Calculated properties

[MACE-MPA-0 (machine-learned potential)] Hf3TiO8 (P2/m), +1% biaxial strain in the (100) plane: cell volume per atom = 12.3 Å³/atom
[HSE06@PBE] ordered In0.25Ga0.75N (Amm2): calculated min. direct gap = 1.735 eV; vs measured: In0.25Ga0.75N (alloy, wurtzite, P63mc): band gap 2.71 eV (film, spectroscopic ellipsometry)
[HSEsol] WTiO5 (Pmc21): calculated min. direct gap = 3.591 eV
[DFT (LDA)] Ge8Si7C (Cm), -2.4% uniaxial deformation along [001]: calculated Eg = 0.00 eV
[DFT (r2SCAN)] Mg2Cu3Zn (R-3m): calculated Eg = 0.00 eV
[DFT-PBE] Sr6Ru2ZnO12 (C2/m), +2.25% biaxial strain in the (001) plane: E(ε) − E(0) = 7.346 meV atom⁻¹, mean biaxial stress (tension positive) = 3.695 GPa
[SCAN] ordered Ti0.5Zr0.5C (P4/mmm): average DOS within approximately ±0.2 eV of the Fermi level = 0.132 states/eV per atom
[hybrid DFT (HSE06)] ZnSnSe2 (P-6m2): calculated min. direct gap = 1.060 eV
[Stillinger-Weber (force field)] HgCdSe2 (P3m1): cell volume per atom = 27.9 Å³/atom
[r2SCAN+rVV10] Pb2ZrTiO6 (R3m): calculated min. direct gap = 3.138 eV
[DFT-PBE] Ru3Co3MoW (P-6m2), under 20 GPa pressure: cell volume per atom = 12.3 Å³/atom
[DFT-PBEsol] ordered Ta0.5Nb0.5C (R-3m): enthalpy of formation = -0.67 eV per atom
[DFT-PBE] TiHfSrBaO6 (Pmmm): lattice parameter a = 4.092 Å, lattice parameter b = 5.747 Å, unit-cell parameter c = 5.749 Å, ρ = 6.721 g cm⁻³, average nearest-neighbour interatomic distance = 2.177 Å
[DFT-PBEsol] GeVCSn (P3m1) (remark: not the ground state): magnetization M = 0.32 μ_B/atom
[DFT (LDA)] GeSe, two-dimensional crystal, +1.2% uniaxial strain along the shortest lattice vector: valence band maximum below the vacuum level = 4.72 eV
[RPBE] hcp Ru (P63/mmc), +2.25% shear strain between [0001] and [1-100]: average DOS within approximately ±0.2 eV of the Fermi level = 0.849 states/eV per atom, mean carrier speed at the Fermi energy = 6.539 10⁵ m/s, E(ε) − E(0) = 3.866 meV atom⁻¹, shear stress τ = 3.960 GPa
[rev-vdW-DF2] CdGePSb (R3m): lowest Γ-point phonon frequency excluding acoustic modes (imaginary reported as negative) = 29.00 cm-1
[DFT-PBE] AlMo2WN4 (Cm), +1.5% isotropic strain within the (001) plane: longest Mo–X distance (X = first-shell neighbor) = 2.132 Å, ε⊥ (normal to the (001) plane) = -0.923 %
[HSE06@PBE] HgPbS2 (P3m1): calculated Eg = 1.40 eV
[GFN1-xTB (tight binding)] WNbSe4 (P-3m1), -1.6% isotropic strain within the (0001) plane: average DOS within approximately ±0.4 eV of the Fermi level = 0.605 states/eV per atom, E(ε) − E(0) = 4.210 meV atom⁻¹, mean biaxial stress (tension positive) = -2.414 GPa
[DFT (r2SCAN)] InAl3N2As2 (P3m1), P3m1 atomic arrangement with 22% mixed pairs: calculated Eg = 0.00 eV
[DFT-PBE] SnPb3Te4 (P4/mmm), +2.4% isotropic strain within the (001) plane: cell volume per atom = 36.5 Å³/atom
[PET-MAD-S 1.6 (machine-learned potential)] WC-type MoN (P-6m2), +1.6% isotropic strain within the (0001) plane (remark: without LO-TO splitting): ω_max(Γ) = 395 cm-1
[DFT (LDA)] ordered Mg0.25Zn0.75O (P3m1), +1.6% uniaxial deformation along [1-100]: lattice parameter a = 3.246 Å, unit-cell parameter c = 10.20 Å, ρ = 5.136 g cm⁻³, average nearest-neighbour interatomic distance = 1.953 Å, shortest O–neighbor distance in the first coordination shell = 1.944 Å, longest O–X distance (X = first-shell neighbor) = 1.966 Å
[DFT (r2SCAN)] KOsCa2O6 (Fm-3m): magnetization M = 0.10 μ_B/atom
[WC] NiAs-type CrSe (P63/mmc), +5.4% shear strain between [1-100] and [0001] (remark: not the ground state): magnetization M = 1.89 μ_B/atom
[PBE+U] Ga2Ni2Ba4O9 (Fmmm): cell volume per atom = 15.5 Å³/atom
[DFT-PBE] SnSe, two-dimensional crystal: lowest Γ-point phonon frequency excluding acoustic modes (imaginary reported as negative) = 148.2 cm-1
[PET-MAD-S 1.6 (machine-learned potential)] ordered Si0.25Ge0.75O2 (C2): cell volume per atom = 14.6 Å³/atom
[DFT-PBEsol] SnAlLi5Ag (R3m): cell volume per atom = 16.6 Å³/atom
[r2SCAN+D3(BJ)] Mo2SSe2Te (Cm), +2.4% uniaxial strain along [001], other dimensions held: directionally averaged hole effective mass (harmonic mean) = 0.968 m0, E(ε) − E(0) = 6.189 meV atom⁻¹, σ (uniaxial, tension positive) = 4.028 GPa
[DFT-PBEsol] HgZnS2 (P3m1), +1% biaxial strain in the (10-10) plane, other dimensions held: E(ε) − E(0) = 1.935 meV atom⁻¹, mean biaxial stress (tension positive) = 1.515 GPa